Simulation summary

r2SCAN predicts that In4Ga2As3Sb3 (P3m1) (+1% uniaxial strain along [1-100]) has a length of lattice vector a of 4.413 Å, a unit-cell edge length c of 21.53 Å, a crystal density of 5.474 g/cc, an average nearest-neighbor distance of 2.643 Å, a shortest As–neighbor distance in the first coordination shell of 2.469 Å and a longest center-to-vertex distance in the As coordination polyhedron of 2.685 Å.

PBEsol gives TiNb2TaC4 (Pmm2, orthorhombic) a length of lattice vector a of 3.120 Å, a cell parameter along the b axis of 4.408 Å, a unit-cell edge length c of 6.244 Å, a crystal density of 8.945 g/cc and an average nearest-neighbor distance of 2.189 Å.

r2SCAN gives TaW2Mo (Immm, orthorhombic) a length of lattice vector a of 3.188 Å, a cell parameter along the b axis of 4.499 Å, a unit-cell edge length c of 9.069 Å, a crystal density of 16.46 g/cc, an average nearest-neighbor distance of 2.745 Å and an average bond length from Mo to its 8 closest atoms of 2.749 Å.

r2SCAN gives MgIrAgIn (F-43m) a length of lattice vector a of 6.483 Å, a crystal density of 10.71 g/cc and an average nearest-neighbor distance of 2.807 Å.

r2SCAN predicts that ordered ScSe0.5S0.5 (R3m, rhombohedral) has a length of lattice vector a of 3.685 Å, a unit-cell edge length c of 19.40 Å, a crystal density of 4.388 g/cc and an average nearest-neighbor distance of 2.609 Å.

r²SCAN+D3(BJ) gives Sc2SiGeSe6 (R3, rhombohedral) ((0001)-plane biaxial strain: -3%) a length of lattice vector a of 6.330 Å, a unit-cell edge length c of 20.29 Å, a crystal density of 4.703 g/cc, an average nearest-neighbor distance of 2.377 Å, a shortest Sc–neighbor distance in the first coordination shell of 2.696 Å and a longest center-to-vertex distance in the Sc coordination polyhedron of 2.730 Å.

r2SCAN gives zinc-blende BP (F-43m) (-3.6% biaxial strain in the (111) plane) a length of lattice vector a of 4.434 Å, a crystal density of 3.187 g/cc, an average nearest-neighbor distance of 1.908 Å, a shortest B–neighbor distance in the first coordination shell of 1.908 Å, a longest center-to-vertex distance in the B coordination polyhedron of 1.955 Å and a lattice strain Δd/d0 of the (111) planes of 0.674 %. In the lab, unstrained BP (sphalerite, F-43m) shows a density of 2.97 g/cm³ (theoretical (X-ray) density). In the lab, unstrained BP (zinc blende, F-43m) shows a = 4.538 Å (single crystal, 100 K, single-crystal XRD).

HSE06 predicts that Cs2HgGeSe4 (I-4, tetragonal) has a length of lattice vector a of 7.916 Å, a unit-cell edge length c of 8.986 Å, a crystal density of 5.042 g/cc and an average nearest-neighbor distance of 2.737 Å.

r2SCAN predicts that ordered Sn0.2Ge0.4Si0.4 (Imm2, orthorhombic) has a length of lattice vector a of 4.062 Å, a cell parameter along the b axis of 4.066 Å, a unit-cell edge length c of 28.92 Å, a crystal density of 4.452 g/cc and an average nearest-neighbor distance of 2.463 Å.

r2SCAN predicts that Cu2HfP2 (P-3m1, trigonal) (under an applied pressure of 2 GPa) has a length of lattice vector a of 3.765 Å, a unit-cell edge length c of 6.105 Å, a crystal density of 8.145 g/cc, an average nearest-neighbor distance of 2.360 Å, a shortest Cu–neighbor distance in the first coordination shell of 2.288 Å and a longest center-to-vertex distance in the Cu coordination polyhedron of 2.368 Å. In the lab, Cu2HfP2 (P-3m1) at ambient pressure shows a = 3.799, c = 6.16 Å (powder).

HSE06 predicts that Ba2Cu3AgO4 (C2/m, monoclinic) (under an applied pressure of 1.5 GPa) has a length of lattice vector a of 11.55 Å, a cell parameter along the b axis of 5.651 Å, a unit-cell edge length c of 5.839 Å, a crystal density of 6.292 g/cc, an average nearest-neighbor distance of 1.997 Å and a shortest Ba–neighbor distance in the first coordination shell of 2.555 Å.

r2SCAN gives Ti2CO (R3m, rhombohedral) a length of lattice vector a of 2.975 Å, a unit-cell edge length c of 15.72 Å, a crystal density of 5.117 g/cc and an average nearest-neighbor distance of 2.109 Å.

r2SCAN gives In3Se2S2 (C2/m, monoclinic) ((001)-plane biaxial strain: -4.5%) a length of lattice vector a of 12.33 Å, a cell parameter along the b axis of 3.711 Å, a unit-cell edge length c of 7.021 Å, a crystal density of 5.918 g/cc, an average nearest-neighbor distance of 2.654 Å and a shortest In–neighbor distance in the first coordination shell of 2.642 Å.

r2SCAN gives Ti6O (P-31m) (+1% biaxial strain in the (11-20) plane) a length of lattice vector a of 5.131 Å, a unit-cell edge length c of 4.773 Å, a crystal density of 4.670 g/cc, an average nearest-neighbor distance of 2.093 Å, a shortest Ti–neighbor distance in the first coordination shell of 2.083 Å and a longest center-to-vertex distance in the Ti coordination polyhedron of 2.101 Å. In experiments on unstrained Ti6O (P-31m), a = 5.13, c = 4.74 Å (diffraction).

r2SCAN predicts that cubic BAs (F-43m) has a length of lattice vector a of 4.787 Å, a crystal density of 5.192 g/cc, an average nearest-neighbor distance of 2.073 Å and an average bond length from As to its 4 closest atoms of 2.073 Å. When it is measured, a = 4.777 Å and the density is 5.22 g/cm³.

r2SCAN predicts that CdHg4Se3Te2 (Imm2, orthorhombic) ((001)-plane biaxial strain: -0.8%) has a length of lattice vector a of 4.467 Å, a cell parameter along the b axis of 4.467 Å, a unit-cell edge length c of 31.73 Å, a crystal density of 7.381 g/cc, an average nearest-neighbor distance of 2.714 Å and a shortest Cd–neighbor distance in the first coordination shell of 2.675 Å.

r²SCAN+D3(BJ) gives carbon dioxide (C2/c, monoclinic) (remark: doubtful) a length of lattice vector a of 6.100 Å and a unit-cell edge length c of 5.027 Å.

r2SCAN gives GeSi3 (P-4m2) (+1.5% biaxial strain in the (001) plane) a length of lattice vector a of 3.942 Å, a unit-cell edge length c of 5.426 Å, a crystal density of 3.090 g/cc, an average nearest-neighbor distance of 2.385 Å, a shortest Si–neighbor distance in the first coordination shell of 2.377 Å and a longest center-to-vertex distance in the Si coordination polyhedron of 2.409 Å.

r²SCAN+D3(BJ) predicts that CdI2-type zirconium ditelluride has a length of lattice vector a of 3.986 Å, a unit-cell edge length c of 6.708 Å, a crystal density of 6.233 g/cc, an average nearest-neighbor distance of 2.902 Å, a shortest Te–neighbor distance in the first coordination shell of 2.902 Å and a longest center-to-vertex distance in the Te coordination polyhedron of 2.902 Å. Measurements on it find a = 3.95, c = 6.63 Å (octahedral coordination) and a density of 6.38 g/cm³.

r2SCAN gives Sn3Ge8Pb (P3m1, trigonal) ((11-20)-plane biaxial strain: -0.75%) a length of lattice vector a of 4.218 Å, a unit-cell edge length c of 20.88 Å, a crystal density of 5.875 g/cc, an average nearest-neighbor distance of 2.556 Å, a shortest Sn–neighbor distance in the first coordination shell of 2.606 Å and a longest center-to-vertex distance in the Sn coordination polyhedron of 2.659 Å.

r2SCAN predicts that silver(II) sulfate (P-1, triclinic) ((010)-plane biaxial strain: +3%) has a length of lattice vector a of 4.856 Å, a cell parameter along the b axis of 4.726 Å, a unit-cell edge length c of 8.458 Å, a crystal density of 4.001 g/cc, an average nearest-neighbor distance of 1.594 Å and a shortest S–neighbor distance in the first coordination shell of 1.470 Å.

r²SCAN+D3(BJ) gives Sn3Se4Te2 (P-3m1, trigonal) (-1.6% uniaxial strain parallel to [11-20]) a length of lattice vector a of 3.918 Å, a unit-cell edge length c of 19.24 Å, a crystal density of 6.084 g/cc, an average nearest-neighbor distance of 2.765 Å, a shortest Sn–neighbor distance in the first coordination shell of 2.725 Å and a longest center-to-vertex distance in the Sn coordination polyhedron of 2.904 Å.

r²SCAN+D3(BJ) predicts that Ti3Se2S4 (C2/m) (at 4 GPa) has a length of lattice vector a of 5.875 Å, a cell parameter along the b axis of 10.18 Å, a unit-cell edge length c of 5.543 Å, a crystal density of 4.308 g/cc, an average nearest-neighbor distance of 2.413 Å and a shortest Se–neighbor distance in the first coordination shell of 2.502 Å.

r2SCAN predicts that beta-tellurium trioxide (under an applied pressure of 2 GPa) has a length of lattice vector a of 4.894 Å, a unit-cell edge length c of 13.05 Å, a crystal density of 6.465 g/cc, an average nearest-neighbor distance of 1.910 Å, a shortest Te–neighbor distance in the first coordination shell of 1.910 Å and a longest center-to-vertex distance in the Te coordination polyhedron of 1.910 Å. As measured, TeO3 (R-3c) at ambient pressure has a = 4.908, c = 13.061 Å (diffraction) and a density of 5.08 g/cm³ (288 to 298 K).